First-principles data

* Cu4Zn5 [I4/mmm], external pressure of 12 GPa: LDA DOS within ~0.2 eV of EF 0.205 states/eV per atom
* Cu2LaMg [Fm-3m]: TM atomic volume 19.6 Å³/atom
* AgAlS2SnTe2 [C2]: LDA (remark: doubtful) hole conductivity effective mass (directional harmonic mean) 0.725 m0
* CaIn2Si2 [P-3m1]: PET-OMAD-S (machine-learned potential) G_VRH 26.96 GPa, Young's modulus (Voigt–Reuss–Hill average) 68.49 GPa, elastic modulus C11 99.77 GPa, elastic modulus C12 39.00 GPa, elastic modulus C13 26.75 GPa, elastic modulus C33 71.49 GPa
* BaGaO5Ta [C2/c]: PBEsol mean clamped-ion dielectric constant 4.361, polarization-averaged long-wavelength refractive index 2.088
* AuNi2PtSi2 [P3m1]: PBEsol elastic modulus C33 177.5 GPa, elastic modulus C44 27.42 GPa, direction-averaged ωp 5.471 eV, intraband plasma frequency ωp (E ∥ ab) 5.970 eV, intraband plasma frequency ωp (E ∥ c) 4.300 eV, ρ0λ averaged over transport directions 11.62 10⁻¹⁶ Ω m²
* NbIr3 [Pm-3m]: PET-OMAD-S (machine-learned potential) G_VRH 191.2 GPa, Young's modulus (Voigt–Reuss–Hill average) 474.3 GPa, elastic modulus C11 493.6 GPa, elastic modulus C12 209.5 GPa, elastic modulus C44 233.4 GPa, Poisson's ratio (Hill) 0.240
* BaMnOS [P2_1/m]: PET-OMat-S (machine-learned potential) atomic volume 21.5 Å³/atom
* TaNbMo8 [Cmmm], +2% biaxial strain in the (001) plane: HSE06 mean in-plane stress σ∥ (positive = tensile) 7.931 GPa
* wurtzite InP [P63mc]: GLLB-SC calculated smallest direct gap 1.449 eV; vs measured: InP (P63mc): band gap = 1.42 eV (nanostructure, 300 K, photoluminescence)
* Br5FrK4 [Immm], +3.6% [010] uniaxial strain: HSEsol calculated smallest direct gap 5.125 eV
* MgMoN2 [P6_3/mmc]: HSE06 calculated VBM–CBM gap 1.27 eV
* N3Ta2V [P-62c]: LDA atomic volume 10.4 Å³/atom
* Ca2O8SeW [I-4]: PBEsol (remark: doubtful) hole conductivity effective mass (directional harmonic mean) 4.149 m0
* β-KrF2 [P42/mnm], at 1 GPa: BEEF-vdW calculated VBM–CBM gap 2.63 eV
* GaInMgTe4 [I-4]: PET-OMat-S (machine-learned potential) (remark: without LO-TO splitting) ω_max(Γ) 240 cm⁻¹